Computed values

* Cd2BiSbO6 (R-3): G0W0+BSE median photon energy of the optical transitions 6.128 eV
* Ta3Au (Cmmm), pressurized to 8 GPa: hybrid DFT (HSE06) compression modulus 236 GPa
* NbCoCu4 (F-43m): HSEsol computed band gap 0.00 eV
* Ca4Ni4Cd (C2/m): DFT (PBEsol) volume 20.4 Å³/atom
* HgZn2S2Se (P3m1): Stillinger-Weber (force field) Hill-averaged shear modulus GH 25.89 GPa, aggregate Young's modulus Y (VRH) 69.81 GPa, C11 108.5 GPa, C12 56.91 GPa, C13 58.67 GPa, C33 126.3 GPa
* BaCoZn3 (Pm-3m): rMS-RPBEl density of states within about 0.2 eV of the Fermi energy 0.497 states/eV per atom
* SNF (P-421c): r2SCANh computed band gap 4.58 eV
* GdCoGe3 (Pmn21): DFT (PBEsol) volume 17.7 Å³/atom
* MgTiO3 (magnesium titanium trioxide) (I4/m): SevenNet-0 (machine-learned potential) minimum optical phonon frequency ω_min at the Γ point (imaginary modes negative) 63.08 cm-1
* perovskite manganese metatitanate: DFT (PBEsol) (remark: not the ground state) volume 10.1 Å³/atom; vs observed: MnTiO3 (R-3): volume = 10.89 Å³/atom (diffraction)
* WMoO5 (Amm2), pressurized to 2 GPa: DFT (r2SCAN) length of lattice vector a 3.780 Å, b 3.736 Å, lattice constant c 12.97 Å, mass density 6.522 g/cm^3, mean distance to the closest neighbouring atom 1.894 Å, average W-site bond length (6 nearest neighbors) 1.940 Å
* C6H4F4Cl2N2 (P-1): r2SCAN+D3(BJ) computed band gap 3.33 eV
* SnTiO3 (Amm2): MS2 direction-averaged hole mass mh (harmonic mean) 0.433 m_e
* TiBi2ScO6 (R3): hybrid DFT (HSE06) (remark: doubtful: a missing or small moment may come from starting with too little spin, or none) computed band gap 0.00 eV
* CrInF6 (R-3): HLE16 (remark: doubtful) direction-averaged hole mass mh (harmonic mean) 6.795 m_e
* In2AlP2As (P3m1), biaxial ε∥ = -1.6%, (0001) plane: r2SCANh computed min. direct gap 1.565 eV
* CrCd3Te4 (P-43m): DFT (PBEsol) magnetic moment per atom 0.50 μ_B/atom
* InSbS2 (R3m): rVV10 ΔHf -0.40 eV/atom
* Mo5Ag3Ni2 (Cm), pressurized to 10 GPa: DFT (PBEsol) volume 14.1 Å³/atom
* TiZrCN (R3m), -2.4% uniaxial strain along [1-100]: DFT (PBEsol) volume 10.8 Å³/atom
* LiN3 (R-3m), +1.12% shear strain between [0001] and [1-100]: G0W0+BSE exciton binding energy (lowest direct state) 3.228 eV, index of refraction at 589 nm (excitons included) 1.696
* BeHgGe2P4 (Aem2): DFT (PBEsol) (remark: doubtful) electron effective mass 0.27 m_e
* Ba2LaNbO6 (C2/m), +3% uniaxial strain along [010]: hybrid DFT (HSE06) computed min. direct gap 4.673 eV, E(ε) − E(0) 5.932 meV atom⁻¹, uniaxial stress (tension positive) 4.118 GPa
* FePd6Ni (P4/mmm): MACE-MPA-0 (machine-learned potential) C44 100.1 GPa, Poisson's ratio (Voigt–Reuss–Hill average) 0.317, speed of sound (longitudinal, polycrystalline) 4.926 km/s, isotropic aggregate VS 2.549 km/s, Debye temperature from elastic constants 347.9 K